blue gold (AuIn2) was studied in PBEsol, where its mean nearest-neighbour (NN) spacing equals 2.824 angstrom, its lattice parameter a equals 6.522 angstrom and its average of the 4 shortest interatomic distances from the In site equals 2.824 angstrom. In experiments on AuIn2 (Fm-3m), a = 6.517 Å (CaF2 type).
Within PET-OMat-S (machine-learned potential), Gd2CuO4 (I4/mmm) (-0.5% uniaxial strain along [001]) is found to have a volume per atom of 13.0 Å^3/atom. Measurements on unstrained Gd2CuO4 (I4/mmm) find a volume of 12.75 Å³/atom (diffraction).
Within LDA, RbO (P-62m) is found to have a formation enthalpy of -1.28 eV/atom. Experiment gives Rb2O2 (Immm) a formation enthalpy of -472 kJ/mol (298 K).
Within r²SCAN, the La-In compound LaIn3 (Pm-3m) is found to have a DOS within ~0.2 eV of EF of 0.499 states/eV per atom, a G_VRH of 30.62 GPa, a Young's modulus (Voigt–Reuss–Hill average) of 77.69 GPa, an elastic stiffness constant C11 of 93.99 GPa, an elastic stiffness constant C12 of 36.99 GPa and an elastic stiffness constant C44 of 32.12 GPa.
yttrium scandate (P63/mmc) was studied in PBE, where its computed band gap equals 3.26 eV. In the lab, YScO3 (phase not stated) shows a band gap of 5.8 eV (film, co-sputtered on Ge).
Within PBE, titanium orthosilicate (F-43m) is found to have a bulk modulus B of 111 GPa.
ordered In0.8Ga0.2Bi (R3m) was studied in PBE+D3(BJ), where its computed band gap equals 0.00 eV.
Al7N2P3As2 (Cm) (at 1.5 GPa) was studied in PET-MAD-S 1.6+D3(BJ) (machine-learned potential), where its volume per atom equals 17.0 Å^3/atom.
Within PBE, ordered Sn0.25Ge0.75O2 (Cmmm) is found to have a directionally averaged hole effective mass (harmonic mean) of 1.420 mₑ.
Within PBEsol, HfWO5 (Pm) (-1% biaxial strain in the (010) plane) is found to have an energy relative to the unstrained structure of 4.141 meV per atom and an average in-plane stress (tensile positive) of -4.299 GPa.
Within PBE, ordered Na0.8Li0.2F (I4/mmm) (biaxial ε∥ = +1%, (001) plane) is found to have a relative change in the (001) interplanar spacing of -0.515 %.
2H-silicon carbide (P63mc) was studied in HSE06@PBE, where its computed band gap equals 3.22 eV. In the lab, it shows a band gap of 3.2 eV (2H).
Within r²SCAN, Ag3Cu3AlSn (Pm) (+2.4% biaxial strain in the (001) plane) is found to have a volume per atom of 15.8 Å^3/atom.
TiCrN (P3m1) was studied in PBEsol, where its lowest zone-centre optic mode frequency (negative when imaginary) equals 232.7 cm-1.
TiSi3C4 (P3m1) was studied in PBE, where its directionally averaged hole effective mass (harmonic mean) equals 0.624 mₑ.
Within PET-OMat-S (machine-learned potential), PtPdGeSi (P21/m) is found to have a formation enthalpy of -0.55 eV/atom.
NbMo2CrN4 (niobium molybdenum chromium nitride) (P2/m) (biaxial ε∥ = -1.5%, (100) plane) was studied in PBE, where its computed band gap equals 0.00 eV.
Within PBE+D3(BJ), PbTiCSn (Pmm2) (P = 2 GPa) is found to have a volume per atom of 21.1 Å^3/atom.
IrCoGeSi (P21) was studied in LDA, where its computed band gap equals 0.00 eV.
NdAlGe (neodymium aluminum germanide) (I41md) (biaxial ε∥ = +2.4%, (001) plane) was studied in WC, where its total magnetic moment per atom equals 1.17 Bohr magnetons per atom. In the lab, unstrained NdAlGe (tetragonal LaPtSi type, I41md) shows a saturation moment per atom of 0.9367 μB (1.8 K, high-field magnetisation).
Within PBE+D3(BJ), ordered MgCl1.5Br0.5 (P3m1) is found to have a CBM effective mass of 0.36 mₑ.
the Co-Ag compound CoAg (P4/mmm) was studied in PBEsol, where its volume per atom equals 13.7 Å^3/atom.
the Pd-Al compound Pd5Al3 (Pbam) (biaxial ε∥ = -3%, (010) plane) was studied in PET-OMat-S (machine-learned potential), where its energy relative to the unstrained structure equals 20.99 meV per atom and its average in-plane stress (tensile positive) equals -7.962 GPa.
Within LDA, rutile-type ruthenium dioxide is found to have a D(EF) of 0.572 states/eV per atom.
ZrAgZnC2 (zirconium silver zinc carbide) (I-4m2) (biaxial ε∥ = -1.6%, (001) plane) was studied in r²SCAN, where its DOS within ~0.2 eV of EF equals 0.409 states/eV per atom, its energy relative to the unstrained structure equals 6.188 meV per atom and its average in-plane stress (tensile positive) equals -3.369 GPa.
Ta4NbC5 (R-3m) was studied in PET-MAD-S 1.6 (machine-learned potential), where its bulk modulus B equals 247 GPa.
Within PBEsol, niobium phosphide (P63/mmc) (starting prototype: NiAs) is found to have a crystal density of 6.634 g/cc, a mean nearest-neighbour (NN) spacing of 2.523 angstrom, a lattice parameter a of 3.270 angstrom, a length of lattice vector c of 6.695 angstrom and a shortest interatomic distance involving Nb of 2.523 angstrom. In the lab, NbP (tetragonal, I41md) shows a density of 6.5 g/cm³ (298 K).
ordered In0.75Ga0.25Se (P3m1) (biaxial ε∥ = -1%, (0001) plane) was studied in HSE06@PBE, where its computed lowest direct bandgap equals 1.140 eV.
Within PBE, the Hf-Nb-Ga compound HfNbGa4 (Pmmm) is found to have a volume per atom of 17.4 Å^3/atom.
Au2PbP2 (gold lead phosphide) (Cmcm) was studied in PBE, where its lattice parameter a equals 3.317 angstrom, its b lattice parameter equals 11.53 angstrom, its length of lattice vector c equals 11.33 angstrom, its crystal density equals 10.16 g/cc, its mean nearest-neighbour (NN) spacing equals 2.424 angstrom and its shortest P nearest-neighbour distance equals 2.234 angstrom. Measurements on it find a = 3.236, b = 11.371, c = 11.218 Å (diffraction, on the paper's own axes).
Within SevenNet-0 (machine-learned potential), magnesium ferrite (I41/amd) (biaxial ε∥ = +2.4%, (100) plane) is found to have a volume per atom of 11.5 Å^3/atom. Experimentally, unstrained MgFe2O4 (P4122) has a volume of 9.98 Å³/atom (diffraction).
Within PBEsol, BaAuAs (barium gold arsenide) (P63/mmc) (at the lattice parameters of BaAgAs) is found to have a mean nearest-neighbour (NN) spacing of 2.912 angstrom and an average of the 3 shortest interatomic distances from the Au site of 2.640 angstrom.